Simulation summary

According to WC, Ag7Cu (#12) has a computed E_gap of 0.0 eV.
At the DFT (PBEsol) level, Au4In3Sb3 (#156) shows a V/N of 24 Å³ per atom.
According to MACE-MPA-0 (machine-learned potential), ordered Zr0.25Ti0.75O2 (#8) has a V/N of 13 Å³ per atom.
At the SevenNet-0 (machine-learned potential) level, Sn3Hf3C4Ge2 (#25) (remark: doubtful: it relaxed to a cell whose proportions differ from the given one's by over 8%) shows a lowest Γ-point phonon frequency excluding acoustic modes (imaginary reported as negative) of 17.70 cm⁻¹.
According to r²SCAN+D4, BS (boron monosulfide) (#42) (cell parameters taken from BSe) has a computed smallest valence-to-conduction band gap at the same k-point of 2.892 eV.
At the PBE0-1/3 level, In3AlGaPAs4 (#5) (ε_biax = -4.5% in the (100) plane, all other strains zero) shows a computed E_gap of 2.7 eV.
At the rigid-ion Morse (force field) level, ZrTiGe2O8 (I-4) (+2.4% biaxial strain in the (001) plane, other dimensions held) shows a ΔE vs. the undeformed cell of 22.49 meV per atom and an average in-plane stress (σ_xx + σ_yy)/2 (tensile > 0) of 13.28 GPa.
According to sX-LDA, HfZrMoTiO8 (#16) (-0.8% axial strain in the [010] direction) has a maximum atom-resolved spin moment of 1.777 Bohr magnetons.
At the rVV10 level, SnVS2Se2 (#187) shows a V/N of 22 Å³ per atom.
According to DFT (PBEsol), Pu (plutonium) (#139) has a bulk modulus B_0 of 55 GPa. In the lab, Pu (P21/m) shows a bulk modulus of 54 GPa (298 K, isothermal).
According to DFT (LDA), Sr2V3O8 (#12) has a DOS within ~0.4 eV of E_F of 0.459 states/eV per atom, a spin polarization around the Fermi energy of 94.32 % and a maximum atom-resolved spin moment of 0.998 Bohr magnetons.
According to hybrid DFT (HSE06), Mn2AlB2 MAB phase (Cmmm) (spins parallel) has a computed E_gap of 0.0 eV. In the lab, Mn2AlB2 (Cmmm) shows a band gap of 0 eV (metallic, no gap).
According to PET-MAD-S 1.6 (machine-learned potential), Zr2Pd2InP (#122) (+0.75% equibiaxial strain in (100)) has a V/N of 20 Å³ per atom.
According to DFT (r2SCAN), Ni2Cu3 (#71) (+1% equibiaxial strain in (100)) (remark: doubtful) has a spin polarization around the Fermi energy of -59.03 %, a ΔE vs. the undeformed cell of 2.025 meV per atom and an average in-plane stress (σ_xx + σ_yy)/2 (tensile > 0) of 3.088 GPa.
At the DFT (PBEsol) level, BaLaKS3 (#63) (cell parameters taken from BaLaAgS3) shows a Hill-averaged shear modulus G_H of 17.60 GPa, a VRH Young's modulus of 47.54 GPa, a ν_VRH of 0.350, a polycrystalline P-wave velocity of 4.105 km s⁻¹ and a transverse wave speed c_T in a polycrystalline solid of 1.970 km s⁻¹.
According to optPBE-vdW, Li2RuBr6 (#148) has a formation energy of -1.1 eV/atom.
At the DFT (r2SCAN) level, beta-tungsten trioxide (#60) (at 4 GPa) (remark: doubtful: the result may have an error that comes from the set-up or the analysis) shows a hole conductivity effective mass (directional harmonic mean) of 1.806 m0.
At the hybrid DFT (HSE06) level, Sr2CdGeN (P21/m) (-3% biaxial strain in the (001) plane, other dimensions held) shows a DOS within ~0.2 eV of E_F of 0.321 states/eV per atom and an average in-plane stress (σ_xx + σ_yy)/2 (tensile > 0) of -4.091 GPa.
According to hybrid DFT (HSE06), CdHfNbC (#10) has a lowest Γ-point phonon frequency excluding acoustic modes (imaginary reported as negative) of 61.03 cm⁻¹.
At the BEEF-vdW level, CuHg2GaS4 (#39) (remark: doubtful: it includes the strain energy of another functional's geometry) shows an energy relative to the ordered I-4 structure of 6.385 meV per atom.
According to rVV10, C6H2Cl2O4 (#14) (at 1.5 GPa) (remark: without LO-TO splitting) has a top zone-centre optical mode of 3050 cm⁻¹.
At the DFT (r2SCAN) level, CsYbS2 (#194) (remark: 4f levels left out) shows a Hill-averaged shear modulus G_H of 29.18 GPa, a VRH Young's modulus of 72.81 GPa, an elastic stiffness constant C11 of 88.38 GPa, an elastic stiffness constant C12 of 28.65 GPa and an elastic stiffness constant C13 of 25.28 GPa.
According to DFT (r2SCAN), Ba3CaRu2O9 (#164) has a DOS within ~0.4 eV of E_F of 0.604 states/eV per atom.
According to r²SCAN+D4, RbMg4Sb3 (#123) (-0.5% axial strain in the [001] direction) has a hole conductivity effective mass (directional harmonic mean) of 0.552 m0, a ΔE vs. the undeformed cell of 0.083 meV per atom and a longitudinal stress in uniaxial tension (+) or compression (−) of -0.173 GPa.
At the DFT (PBEsol) level, MoCuAl2 (P4/mmm) (+2.4% biaxial strain in the (100) plane) shows a 589 nm reflectivity of 44.42 %, a RI at 589 nm of 3.277, an absorption index k at 589 nm of 2.300, a RI at 193 nm of 2.087 and an absorption index k at 193 nm of 2.552.
At the DFT (PBEsol) level, Zr4RhGa (#124) shows a DOS within ~0.4 eV of E_F of 1.210 states/eV per atom.
According to PBEsol+DMFT, Ba2MnP2O8 (C2/m) (+0.8% biaxial strain in the (001) plane) has a maximum long-time d-shell magnetic moment in the paramagnetic phase of 4.856 Bohr magnetons and a largest instantaneous d-electron local moment of 4.870 Bohr magnetons.
At the M06-HF level, CuAsN2 (I-42d) (on the lattice of CuPN2) shows a computed smallest valence-to-conduction band gap at the same k-point of 9.681 eV.
According to r²SCAN+D4, Sr2CuO2I (R-3m) has a computed smallest valence-to-conduction band gap at the same k-point of 2.858 eV.
At the hybrid DFT (HSE06) level, CS2 (carbon disulfide) (#136) (at 2 GPa) (remark: doubtful) shows a hole conductivity effective mass (directional harmonic mean) of 0.723 m0.
According to PBEsol+DMFT, CrOF2 (#123) (remark: not the ground state) has a maximum long-time d-shell magnetic moment in the paramagnetic phase of 1.912 Bohr magnetons and a largest instantaneous d-electron local moment of 2.320 Bohr magnetons.
At the DFT (PBEsol) level, Cs2LuScTe4 (#166) shows a V/N of 36 Å³ per atom.